Calculated properties

2H-ZnS, wurtzite starting geometry
functional: GW (G₀W₀@HSE06)
calculated band gap: 3.9 eV
observed: band gap 3.91 eV (2H, 2 K, gap at Gamma)

åkermanite (Ca₂MgSi₂O₇)
functional: SevenNet-l3i5 (machine-learned potential)
average volume per atom: 13 Å^3/atom
observed: volume 12.81 Å³/atom (300 K, diffraction)

ZnGeH₆ (R3̄)
functional: DFT (PBEsol)
DOS within ~0.2 eV of EF: 0.122 states/eV per atom

PtCoSi₄ (R3̄m)
functional: WC
calculated band gap: 0.0 eV

Au4Ni2Li3 (C2/m)
functional: PET-OMat-S (machine-learned potential)
bulk elastic modulus: 92 GPa

rhombohedral LaGaO3 (R-3c), at 4.5 GPa
functional: SCAN0
calculated band gap: 7.0 eV
observed: LaGaO3 (Pnma) at ambient pressure: band gap 4.4 eV

C₁₈H₄F₄N₄S₄ (P1̄)
functional: r²SCAN+rVV10
remark: doubtful
electron effective mass m*: 2.05 m_0

BaLuCuFeO₅ (P4mm)
functional: DFT-LDA
remark: not the ground state
net spin moment: 0.4 Bohr magnetons per atom

Nb₂AlN (P6₃/mmc), biaxially strained by +2.4% in the (101̄0) plane
functional: DFT (PBEsol)
average volume per atom: 14 Å^3/atom

Ta₄Fe₅Ge (P4/mmm), at the lattice parameters of V₄Fe₅Ge
functional: r2SCAN meta-GGA
calculated band gap: 0.0 eV

CH₇N₇O₄ (Pc), biaxially strained by -0.75% in the (001) plane
functional: rVV10
strain energy: 0.052 meV per atom
average in-plane stress (tensile positive): -0.119 GPa

BiSbTe (P4/nmm)
functional: r2SCAN meta-GGA
remark: without LO-TO splitting
ω_max(Γ): 97 cm-1

BaCa₂CdSi₂O₈ (P3̄m1), at the lattice parameters of BaCa₂MgSi₂O₈
functional: HSE06 hybrid DFT
calculated minimum direct band gap: 6.354 eV

TiNb₂Pt₄Al (R3̄m), at the lattice parameters of TiNb₂Ru₄Al
functional: PET-OMat-S (machine-learned potential)
elastic modulus C11: 378.2 GPa
elastic modulus C12: 282.7 GPa
elastic modulus C13: 169.6 GPa
elastic modulus C33: 463.7 GPa
elastic modulus C44: 34.43 GPa

SnSi₈C (R3m), at 3 GPa
functional: r2SCAN meta-GGA
average volume per atom: 19 Å^3/atom

Ba₂RhPdSn₄ (Amm2)
functional: SevenNet-0 (machine-learned potential)
average volume per atom: 28 Å^3/atom